SeO2 (Cc)
functional: r2SCAN+rVV10
average volume per atom: 15 A^3/atom
expt.: SeO2 (P42/mbc): volume 14.58 Å³/atom (139 K, diffraction)